Calculated properties

When CdMgS2 in #160 is calculated with HSE06@PBE, the theoretical smallest valence-to-conduction band gap at the same k-point is 2.894 eV.
We ran PBE on rock-salt SrS in Fm-3m (+3.6% biaxial strain in the (001) plane) and found that its theoretical smallest valence-to-conduction band gap at the same k-point is 2.965 eV. In experiments on unstrained SrS (NaCl structure, Fm-3m), the smallest direct gap is 4.83 eV (2 K, at X).
We ran MS2 on GeSiC2 in #160 (biaxially strained by +1% in the (0001) plane) and found that its theoretical smallest valence-to-conduction band gap at the same k-point is 2.359 eV.
When Zn2BeS3 in #156 (biaxially strained by +2% in the (10-10) plane) is calculated with B3LYP, the theoretical smallest valence-to-conduction band gap at the same k-point is 4.206 eV.
We ran revTPSS on NaBr in #225 (fixed NaCl cell) and found that its theoretical smallest valence-to-conduction band gap at the same k-point is 5.028 eV. Experiment gives unstrained NaBr (rock-salt, Fm-3m) a band gap of 7.5 eV (approximate).
When ZnSe (uniaxial strain ε = -2% along [001]) is calculated with PBE, the theoretical smallest valence-to-conduction band gap at the same k-point is 1.038 eV. Experimentally, unstrained ZnSe (F-43m) has a band gap of 2.82 eV.
We ran LDA (VWN) on cubic K2CsSb (under 4.5 GPa pressure) and found that its theoretical smallest valence-to-conduction band gap at the same k-point is 1.238 eV. When K2CsSb (Fm-3m) at ambient pressure is measured, the band gap is 1.0 eV.
We ran HSE06@PBE on BAl2P3 in #119 and found that its theoretical smallest valence-to-conduction band gap at the same k-point is 1.875 eV.